According to optB88-vdW, a Zn2NbZr(010) slab (Amm2) (4.7 Å thick film) has a computed E_gap of 0.00 eV.
According to DFT (PBEsol), SnHfS4 (Pc) has a computed E_gap of 0.34 eV.
According to HSE06@PBE, a SrBaCl4(101) slab (P4/mmm) (8.2 Å thick film) has a computed E_gap of 6.50 eV.
In the lab, bulk Re (P63/mmc) shows a band gap of 0 eV (a metal, no gap). At the r2SCAN meta-GGA level, the (10-10) surface of hcp Re (P63/mmc) (11.9 Å film) shows a computed E_gap of 0.00 eV.
When bulk C (diamond, Fd-3m) is measured, the band gap is 5.4 eV (298 K). According to HSE06@PBE, the (0001) surface of lonsdaleite (C) (P63/mmc) (14.6 Å film, hydrogen-capped) has a computed E_gap of 2.97 eV.
At the HSE06 hybrid DFT level, AlInPSb (Pm) shows a computed E_gap of 0.66 eV.
As measured, bulk GeO2 (rutile, P42/mnm) has an optical gap of 5.35 eV (direct-allowed transition). At the PBE0@PBE level, the (100) surface of α-cristobalite GeO2 (P41212) (7.5 Å film) shows a computed E_gap of 5.37 eV.
When GeSe (Pnma) is measured, the band gap is 1.26 eV (nanostructure, 4 layers, diffuse reflectance). At the DFT (PBEsol) level, a free-standing 2D crystal of orthorhombic germanium selenide (layer number N = 1) shows a computed E_gap of 1.08 eV.
As measured, bulk Mg3P2 (Ia-3) has a band gap of 1.6 eV (approximate value). At the HSE06 hybrid DFT level, the (10-11) face of Mg3P2 (magnesium phosphide) (P-3m1) (12.5 Å thick film) shows a computed E_gap of 2.13 eV.
Experimentally, Bi2Se3 (tetradymite-type layered, R-3m) has an optical gap of 0.58 eV (few layers, film, 4 layers, optical absorption). At the HSE06@PBE level, a free-standing 2D crystal of orthorhombic bismuth selenide (layer count 2) shows a computed E_gap of 1.49 eV.
At the DFT (PBEsol) level, a Mn2Ba2OSe2F2(100) slab (I4/mmm) (8.5 Å thick film) shows a computed E_gap of 0.00 eV.
At the DFT (PBEsol) level, a CuNi(11-20) slab (P-6m2) (8.6 Å thick film) shows a computed E_gap of 0.00 eV.